DFT-HSE06 run on Sn2PbSi (space group C2) finished: volume = 32.1 Å³ per atom
r2SCAN+D3(BJ) run on VGeS4 (space group I41md) finished: volume = 18.7 Å³ per atom
PET-OMAD-S+D3(BJ) (machine-learned potential) run on GaBNAs (space group P-6m2), +0.5% biaxial strain in the (0001) plane finished: volume = 15.2 Å³ per atom
HISS run on scheelite-type SrZnF4 finished: volume = 14.5 Å³ per atom [expt.: volume 14.42 Å³/atom (diffraction)]
DFT-r2SCAN run on KRbTe (space group F-43m) finished: volume = 49.1 Å³ per atom
DFT-r2SCAN run on CaAl2Se4 (space group I422) finished: volume = 25.4 Å³ per atom
DFT-PBEsol run on CrMo2Fe6Si3 (space group Immm) finished: volume = 11.3 Å³ per atom
DFT-HSE06 run on CsNa2LaCl6 (space group R3) finished: volume = 31.7 Å³ per atom
MS-B86bl run on BaZrN2 (space group P4/nmm) finished: volume = 18.4 Å³ per atom
HISS run on Mg2PbHg3Se3Te3 (space group Cm) finished: volume = 32.0 Å³ per atom
optPBE-vdW run on 1T-PdSe2, at 2 GPa finished: volume = 20.2 Å³ per atom [expt.: PdSe2 (Pbca) at ambient pressure: volume 21.20 Å³/atom (diffraction)]
DFT-r2SCAN run on AlB2-type ScZn2, -1% biaxial strain in the (0001) plane finished: volume = 16.9 Å³ per atom
r2SCAN+SOC run on VNb4 (space group C2/m) finished: volume = 17.1 Å³ per atom
PBE0 run on Sn6Si3Ge (space group R3m) finished: volume = 28.8 Å³ per atom
Stillinger-Weber (force field) run on 4H-ZnS, at 7.5 GPa finished: volume = 18.6 Å³ per atom [expt.: ZnS (4-layer polytype, P63mc) at ambient pressure: volume 19.81 Å³/atom (diffraction)]
DFT-r2SCAN run on K6OSI2 (space group Fm-3m) finished: volume = 35.5 Å³ per atom
MACE-MPA-0 (machine-learned potential) run on Cs2CaCd2S4 (space group C2/m), +1.2% uniaxial strain along [100] finished: volume = 30.5 Å³ per atom
PBEsol+U run on CdZn3Te4 (space group P-4m2), +0.8% biaxial strain in the (001) plane finished: volume = 29.4 Å³ per atom
DFT-r2SCAN run on Ti2PtNiAl2 (space group P-6m2) finished: volume = 14.6 Å³ per atom
WC run on HfSiC2 (space group P63mc), at 7.5 GPa finished: volume = 12.5 Å³ per atom
vdW-DF2 run on Rb4KAgTe2H2 (space group I4/mmm) finished: volume = 33.7 Å³ per atom
r2SCAN+D3(BJ) run on Ca3SrTaNbO9 (space group P3m1) finished: volume = 14.9 Å³ per atom
r2SCAN+rVV10 run on Li2CoSnS4 (space group I-42m) finished: volume = 20.6 Å³ per atom [expt.: Li2CoSnS4 (Pc): volume 21.15 Å³/atom (296 K, diffraction)]
DFT-r2SCAN run on Mg6HgO7 (space group R-3m) finished: volume = 9.9 Å³ per atom
DFT-r2SCAN run on RbInTe2 (space group I4/mcm) finished: volume = 37.4 Å³ per atom
r2SCAN+D4 run on LiCd2GaS4 (space group I-42m) finished: volume = 22.4 Å³ per atom
r2SCAN+D3(BJ)-ATM run on Sr2CaI6 (space group P-62m) finished: volume = 36.3 Å³ per atom
MS1 run on ZrNb2C2 (space group Immm) finished: volume = 14.1 Å³ per atom
r2SCAN-L run on Sc4InGaC2 (space group P-6m2) finished: volume = 17.9 Å³ per atom
mBEEF run on Zr2InAl (space group I-4m2) finished: volume = 20.8 Å³ per atom
GFN1-xTB (tight binding) run on AlB3N4 (space group P-4m2) finished: volume = 7.2 Å³ per atom
SevenNet-l3i5 (machine-learned potential) run on InMnVBr6 (space group P312) finished: volume = 31.6 Å³ per atom